[rVV10] RuTlOCl4 in C2/m: volume per atom = 21.7 Å³ per atom
[EAM (force field)] Co2Ag in P-3m1: volume per atom = 13.3 Å³ per atom
[GGA-PBEsol] SrCaAu3Ag in C2: volume per atom = 23.3 Å³ per atom
[GGA-PBEsol] rubidium hyperoxide in C2/c: volume per atom = 18.5 Å³ per atom [experiment: RbO2 (I4/mmm): volume = 21.23 Å³/atom (diffraction)]
[SCAN+rVV10] ErOs2Si2 in I4/mmm: volume per atom = 16.1 Å³ per atom [experiment: volume = 16.31 Å³/atom (diffraction)]
[r²SCAN] Zr5TaGe4 in P4/m: volume per atom = 18.9 Å³ per atom
[SCAN+rVV10] Pb2SeTe in Pmm2: volume per atom = 31.9 Å³ per atom
[r²SCAN] Ni3CuAl2 in P4/mmm: volume per atom = 11.4 Å³ per atom
[r²SCAN] MgGa2Se2Te2 in P1: volume per atom = 29.1 Å³ per atom
[r²SCAN] FrNa2Cu3P2 in R-3m: volume per atom = 23.6 Å³ per atom
[rev-vdW-DF2] W2SeTe3 in P21/m: volume per atom = 24.4 Å³ per atom
[MACE-MPA-0 (machine-learned potential)] SrAl4Ga2 in Pmm2: volume per atom = 21.5 Å³ per atom
[r²SCAN] RhAsP in P21/c: volume per atom = 16.3 Å³ per atom
[GGA-PBEsol] Po2SO3 in Pn-3m: volume per atom = 16.3 Å³ per atom
[EAM (force field)] Ti3Mo2Al in P4/mmm (remark: doubtful: it relaxed to a cell whose proportions differ from the given one's by over 8%): volume per atom = 16.9 Å³ per atom
[rVV10] Hf2MoTi2S5Se5 in Cm: volume per atom = 22.3 Å³ per atom